Benchmark for manganochromite (MnCr2O4)

Density
- calculated, PBE: 4.891 g/cm³
- calculated, r²SCAN+U+rVV10: 4.95 g/cm³
- calculated, r2SCAN: 4.97 g/cm³
- calculated, HSE06: 4.96 g/cm³
- calculated, r²SCAN+U: 4.91 g/cm³
- calculated, r²SCAN+rVV10: 5.01 g/cm³
- calculated, PBEsol: 5.11 g/cm³
- expt.: 4.951 g/cm³ (spinel, X-ray density)
- expt.: 4.97 g/cm³ (spinel)
- expt.: 4870 kg/m³, or 4.87 g/cm³
- expt.: 4.952 g/cm³ (spinel, X-ray)

Lattice constant a
- calculated, PBE: 8.46 Å
- calculated, PBEsol: 8.337 Å
- calculated, r2SCAN: 8.431 Å
- expt.: 8.437 Å (spinel)

Net moment
- calculated, HSEsol: 0.143 μB/atom
- calculated, r²SCAN+rVV10: 0.143 μB/atom
- calculated, revTPSS: 0.145 μB/atom
- calculated, MS2: 0.143 μB/atom
- calculated, r²SCAN+U: 0.143 μB/atom
- calculated, PBE: 0.143 μB/atom
- calculated, HSE06: 0.143 μB/atom
- calculated, PBEsol: 0.143 μB/atom
- calculated, r2SCAN: 0.286 μB/atom
- calculated, r²SCAN+U+rVV10: 0.143 μB/atom
- calculated, LDA: 0.142 μB/atom
- calculated, rSCAN: 0.142 μB/atom
- expt.: 0.171 μB (saturation moment per atom, spinel, 4 K)
- expt.: 0.1714 μB (saturation moment per atom, net low-temperature moment based on neutron diffraction)
- expt.: 0.166 μB (saturation moment per atom, spinel)
- expt.: 0.176 μB (saturation moment per atom)

Band gap
- calculated, MS2: 1.73 eV
- calculated, PBEsol: 0.91 eV
- calculated, GW (G0W0@r²SCAN): 3.62 eV
- calculated, rSCAN: 1.86 eV
- calculated, r²SCAN+U+rVV10: 2.82 eV
- calculated, r²SCANh: 3.43 eV
- calculated, r2SCAN: 2.20 eV
- calculated, HSEsol: 3.61 eV
- calculated, LDA: 0.62 eV
- calculated, PBE: 1.22 eV
- calculated, r²SCAN+U: 2.84 eV
- calculated, revTPSS: 1.28 eV
- calculated, HSE06: 3.82 eV
- calculated, r²SCAN+rVV10: 2.01 eV
- expt.: 2.5 eV (single crystal, 10 K, optical conductivity onset from reflectivity)

Volume
- calculated, PBE: 10.75 Å³/atom
- calculated, r2SCAN: 10.63 Å³/atom
- calculated, PBEsol: 10.35 Å³/atom
- calculated, r²SCAN+U: 10.78 Å³/atom
- calculated, PET-OMat-S (machine-learned potential): 11.39 Å³/atom
- calculated, r²SCAN+rVV10: 10.54 Å³/atom
- calculated, SevenNet-0 (machine-learned potential): 11.35 Å³/atom
- calculated, HSE06: 10.67 Å³/atom
- calculated, MACE-MPA-0 (machine-learned potential): 11.37 Å³/atom
- calculated, rigid-ion Morse (force field): 11 Å³/atom
- calculated, r²SCAN+U+rVV10: 10.69 Å³/atom
- expt.: 10.72 Å³/atom (diffraction)

Bulk modulus
- calculated, r2SCAN: 189 GPa
- calculated, r²SCAN+U+rVV10: 192 GPa
- calculated, r²SCAN+U: 187 GPa
- calculated, r²SCAN+rVV10: 194 GPa
- expt.: 199.2 GPa (powder, synchrotron XRD in diamond-anvil cell to 9 GPa)